Simulation summary

According to HSE06@PBE, a neutral O vacancy in BNbO4 in I41/amd (36-atom cell) has a computed widest gap near the Fermi level of 2.984 eV and a computed gap between filled and empty levels of 1.021 eV.
According to DFT-LDA, In1 N3 Sc2 in P-3m1 has a computed widest gap near the Fermi level of 0.383 eV and a computed gap between filled and empty levels of 0.383 eV.
According to revPBE, a neutral O vacancy (2-fold site) in InAlO3 in R32 (40-atom cell) has a computed widest gap near the Fermi level of 1.442 eV and a computed gap between filled and empty levels of 1.442 eV.
At the DFT (PBE) level, a Se-on-As substitution (site 1 of 2) in As2 B3 Sb1 in P3m1 (site fraction 1/8) shows a computed widest gap near the Fermi level of 0.378 eV and a computed gap between filled and empty levels of 0.000 eV.
According to DFT (PBEsol), NaLuS2 (sodium lutetium sulfide) in R-3m has a computed widest gap near the Fermi level of 2.084 eV and a computed gap between filled and empty levels of 2.084 eV.
According to DFT-LDA, a neutral S vacancy in 1T-HfS2 in P-3m1 (under +3% of biaxial strain in the (0001) plane, 27-atom cell) has a computed widest gap near the Fermi level of 1.062 eV and a computed gap between filled and empty levels of 0.000 eV. Experiment gives undoped HfS2 (1T, CdI2-type, P-3m1) a band gap of 1.99 eV (300 K, optical absorption).
At the HSE06@PBE level, beta-Li3PO4 in Pmn21 shows a computed widest gap near the Fermi level of 8.002 eV and a computed gap between filled and empty levels of 8.002 eV. Experiment gives Li3PO4 (Pnma) an optical gap of 8.37 eV (single crystal, 78 K, optical absorption edge at K = 100 cm-1).
At the r2SCAN+rVV10 level, the neutral S vacancy (site 2 of 3) in ordered Mg0.875Zn0.125S in Cmmm (calculated in a cell of 32 atoms) shows a computed widest gap near the Fermi level of 2.217 eV and a computed gap between filled and empty levels of 2.217 eV.
At the PBEsol+D3(BJ) level, Al3 As1 N1 P1 in Imm2 shows a computed widest gap near the Fermi level of 0.400 eV and a computed gap between filled and empty levels of 0.400 eV.
At the hybrid DFT (HSE06) level, a Hf-on-Sc substitution in Na1 O6 Sc1 Se2 in Pnma (site fraction 1/4) shows a computed widest gap near the Fermi level of 3.389 eV, a computed gap between filled and empty levels of 1.215 eV, a net spin moment of the cell of 1 μB and a largest spin moment on one atom of 0.284 μB. Experiment gives undoped Na1 O6 Sc1 Se2 (Pnma) an optical gap of 5.5 eV (298 K, UV-vis diffuse reflectance).
According to r2SCAN0, a Pd-on-Ti substitution in ordered Hf0.5Ti0.5O2 in Pmma (Pd doping level: 25%) has a computed widest gap near the Fermi level of 3.627 eV and a computed gap between filled and empty levels of 3.627 eV. When Hf0.5Ti0.5O2 (orthorhombic, Pbcn) is measured, the optical gap is 3.42 eV (film, annealed, indirect allowed transition, XPS Hf:Ti 0.38:0.62, optical absorption).
According to hybrid DFT (HSE06), the neutral O vacancy (site 1 of 4) in orthorhombic LiTiPO5 (calculated in a cell of 32 atoms) has a computed widest gap near the Fermi level of 3.648 eV and a computed gap between filled and empty levels of 3.648 eV.
At the PBE0@PBE level, ordered Ge0.25Si0.75O2 in Cmmm shows a computed widest gap near the Fermi level of 6.851 eV and a computed gap between filled and empty levels of 6.851 eV.
According to DFT (r2SCAN), a neutral Hf interstitial in zinc-blende HfC in F-43m (32-atom cell) has a computed widest gap near the Fermi level of 0.368 eV and a computed gap between filled and empty levels of 0.000 eV.
According to HSE06@PBE, a Ge-on-B substitution in B1 Mg1 Na1 O3 in C2/c (site fraction 1/6) has a computed widest gap near the Fermi level of 2.037 eV, a computed gap between filled and empty levels of 1.852 eV, a net spin moment of the cell of 1 μB and a largest spin moment on one atom of 0.187 μB.
At the PW91 level, a neutral B interstitial in cristobalite-type boron orthophosphate in I-4 (calculated in a cell of 30 atoms) shows a computed widest gap near the Fermi level of 2.633 eV and a computed gap between filled and empty levels of 0.766 eV.
At the LAK level, a C-on-N substitution (next to 5 Sc and 1 Y) in In1 N5 Sc2 Y2 in I4/mmm (C doping level: 10%) (remark: doubtful: the moment doesn't fit the electron count, so bands are partly filled on this k-mesh) shows a computed widest gap near the Fermi level of 0.276 eV and a computed gap between filled and empty levels of 0.000 eV.
At the PBE+D3(BJ) level, an As-on-Se substitution in rocksalt calcium monoselenide in Fm-3m (site fraction 1/16) (remark: doubtful: the moment doesn't fit the electron count, so bands are partly filled on this k-mesh) shows a computed widest gap near the Fermi level of 1.888 eV and a computed gap between filled and empty levels of 0.000 eV. Experimentally, undoped CaSe (NaCl type, Fm-3m) has a band gap of 3.85 eV (single crystal, 2 K, indirect, X conduction band to Γ valence band).
At the vdW-DF level, Li16Nb2N8O in R-3 shows a computed widest gap near the Fermi level of 3.570 eV and a computed gap between filled and empty levels of 3.570 eV.
According to PBEsol0, As1 K1 Mg1 in Pmmn ((100) biaxial strain ε∥ = -3%, ordered-cell indexing) has a computed widest gap near the Fermi level of 2.529 eV and a computed gap between filled and empty levels of 2.529 eV.
At the HSE06@PBE level, Te substituting for Br in Li3Cl2Br in C2/m (1 in 5) shows a computed widest gap near the Fermi level of 3.617 eV, a computed gap between filled and empty levels of 1.577 eV, a net spin moment of the cell of 1 μB and a largest spin moment on one atom of 0.317 μB.
At the r2SCAN+SOC level, ordered AlP0.5Sb0.5 in P-4m2 shows a computed widest gap near the Fermi level of 0.746 eV and a computed gap between filled and empty levels of 0.746 eV.
At the PBE0 level, Al4SnO8 in C2/m shows a computed widest gap near the Fermi level of 6.136 eV and a computed gap between filled and empty levels of 6.136 eV.
At the hybrid DFT (HSE06) level, Ag substituting for Zn (site 2 of 3) in CdZn3O4 in Pm (under -1.5% of biaxial strain in the (001) plane (on the ordered crystal's own axes), 1 in 12) shows a computed widest gap near the Fermi level of 1.135 eV, a computed gap between filled and empty levels of 1.135 eV, a net spin moment of the cell of 1 μB and a largest spin moment on one atom of 0.364 μB. In experiments on CdZn3O4 (alloy, P63mc), the band gap is 2.46 eV (film, near-band-edge luminescence).
According to HSE06@PBE, MgSiO3 (magnesium metasilicate) in C2/m has a computed widest gap near the Fermi level of 6.576 eV and a computed gap between filled and empty levels of 6.576 eV. When MgSiO3 (enstatite, Pbca) is measured, the band gap is 8.8 eV (300 K, normal-incidence specular reflectance).
At the vdW-DF level, a neutral Li interstitial in As1 Cl1 Ti1 in P3m1 ((0001)-oriented, in-plane biaxial strain of +1%, supercell size 27 atoms) shows a computed widest gap near the Fermi level of 0.618 eV and a computed gap between filled and empty levels of 0.000 eV.
At the PBE0 level, β-Ga2Se3 in Cc shows a computed widest gap near the Fermi level of 2.795 eV and a computed gap between filled and empty levels of 2.795 eV. In the lab, Ga2Se3 (Cc) shows a band gap of 2.04 eV (β, 77 K, indirect, electroabsorption).
At the DFT (PBEsol) level, a Bi-on-Mg substitution (next to 4 S) in ordered Cd0.5Mg0.5S0.75Se0.25 in Pmm2 (Bi doping level: 25%) (remark: doubtful) shows a computed widest gap near the Fermi level of 0.700 eV.
At the PBEsol+D3 level, a Ba-on-Rb substitution in B2 rubidium iodide (site fraction 1/16) shows a computed widest gap near the Fermi level of 3.383 eV and a computed gap between filled and empty levels of 0.000 eV. Experimentally, undoped RbI (rocksalt, Fm-3m) has a band gap of 6.1 eV.
According to r2SCAN+rVV10, Ge3Si3N8 in P-6 has a computed widest gap near the Fermi level of 3.696 eV and a computed gap between filled and empty levels of 3.696 eV.
According to DFT (PBEsol), a neutral O vacancy (site 3 of 5) in SrTiGeO5 in P21/c (32-atom cell) has a computed widest gap near the Fermi level of 2.218 eV and a computed gap between filled and empty levels of 2.218 eV.
According to DFT (PBE), neutral S on the Cu site in sulvanite-type copper tantalum sulfide (calculated in a cell of 32 atoms) has a computed widest gap near the Fermi level of 1.422 eV and a computed gap between filled and empty levels of 0.000 eV. Measurements on undoped Cu3TaS4 (P-43m) find a band gap of 2.83 eV (powder, optical spectroscopy).